{"compound": "In3GaSe4I4", "space_group": "P1", "method": "PET-OMat-S+D3(BJ) (machine-learned potential)", "bulk modulus K [GPa]": 16}
{"compound": "CuScCl4", "space_group": "I-4", "method": "vdW-DF-cx", "bulk modulus K [GPa]": 13}
{"compound": "fcc Ca", "experiment": "bulk modulus 18.4 GPa (quoted experiment)", "method": "r2SCAN meta-GGA", "bulk modulus K [GPa]": 18}
{"compound": "Pb4SSe2Te", "space_group": "C2/m", "method": "PET-OMAD-S (machine-learned potential)", "bulk modulus K [GPa]": 47}
{"compound": "Mg2AlGa3O8", "space_group": "Cm", "method": "GGA-PBEsol", "bulk modulus K [GPa]": 194}
{"compound": "Na2H6GeO6", "space_group": "R-3", "method": "SevenNet-l3i5 (machine-learned potential)", "remark": "doubtful: it relaxed to a cell whose proportions differ from the given one's by over 8%", "bulk modulus K [GPa]": 29}
{"compound": "Co2TaSi2", "space_group": "I4/mmm", "method": "GGA-PBEsol", "bulk modulus K [GPa]": 233}
{"compound": "AlB2P2As", "space_group": "I-4m2", "method": "PET-OMat-S (machine-learned potential)", "bulk modulus K [GPa]": 117}
{"compound": "LiBSnO4", "space_group": "I-4", "method": "GGA-PBEsol", "bulk modulus K [GPa]": 81}
{"compound": "HfSn2S3Se3", "space_group": "P3m1", "method": "HSE06+D3(BJ)", "bulk modulus K [GPa]": 43}
{"compound": "Ba2SrAu", "space_group": "Amm2", "method": "MACE-MPA-0 (machine-learned potential)", "bulk modulus K [GPa]": 15}
{"compound": "Zn3Pt6CoNi2", "space_group": "C2/m", "method": "MACE-MPA-0 (machine-learned potential)", "bulk modulus K [GPa]": 197}
{"compound": "Al5N3O3", "space_group": "Pmm2", "method": "GGA-PBEsol", "bulk modulus K [GPa]": 125}
{"compound": "Pb5S3Se2", "space_group": "R-3m", "method": "optB88-vdW", "bulk modulus K [GPa]": 49}
{"compound": "MgHg2ZnTe2S2", "space_group": "Fmm2", "method": "PET-OMat-S (machine-learned potential)", "bulk modulus K [GPa]": 43}
{"compound": "Ge3Si2C", "space_group": "I-4m2", "method": "BEEF-vdW", "bulk modulus K [GPa]": 86}
{"compound": "TiAuIn", "space_group": "F-43m", "method": "WC", "bulk modulus K [GPa]": 117}
{"compound": "Y2PdGe", "space_group": "Amm2", "method": "GGA-PBEsol", "bulk modulus K [GPa]": 88}
{"compound": "HgAlTeI", "space_group": "P3m1", "method": "GGA-PBEsol", "remark": "doubtful: it relaxed to a cell whose proportions differ from the given one's by over 8%", "bulk modulus K [GPa]": 15}
{"compound": "Mg2CuAlSe4", "space_group": "I-42m", "method": "GGA-PBEsol", "bulk modulus K [GPa]": 58}
{"compound": "HfPtS2Se2", "space_group": "Cm", "method": "PET-MAD-S 1.6+D3(BJ) (machine-learned potential)", "remark": "doubtful: the cells may differ in a second way, such as a distortion that only some of them made, so their differences needn't come from the stated change", "bulk modulus K [GPa]": 38}
{"compound": "Pt2SeS", "space_group": "Fmmm", "method": "GGA-PBEsol", "bulk modulus K [GPa]": 132}
{"compound": "Ni6In2N", "space_group": "Fm-3m", "method": "PET-OMAD-S (machine-learned potential)", "bulk modulus K [GPa]": 162}
{"compound": "MoNi2Zn", "space_group": "P4/mmm", "method": "GGA-PBEsol", "bulk modulus K [GPa]": 210}